Simulation summary

Compound  Symmetry  System  Theory  Calculated direct band gap [eV]  experiment
Nb1 O5 Ta1  Pm  +2.4% biaxial strain in the (001) plane  HSE06 hybrid DFT  3.159  -
As2 O6 Pb1  P3̄1m  -  vdW-DF  2.249  -
MgO  Fm-3m  -0.75% uniaxial strain along [110]  PW91  4.558  unstrained MgO (rock-salt, Fm-3m): band gap = 7.8 eV (approximate)
S4 Sn1 Zr1  P3m1  -  HSE06@PBE  2.508  -
Ta3SbO10  Pm  -  PBE0@PBE  3.902  -
Hf1 Pt1 S4  P2/m  +0.75% biaxial strain in the (100) plane  GW (G₀W₀@PBE)  1.570  -
Mg1 O4 Zn3  P3m1  -3% uniaxial strain along [0001]  HSE06@PBE  2.947  Mg0.25Zn0.75O (alloy, wurtzite, P63mc): band gap = 3.8 eV (film, 300 K, optical absorption)
yttrium zirconate pyrochlore  -  -2.4% biaxial strain in the (001) plane  r2SCAN meta-GGA  3.208  -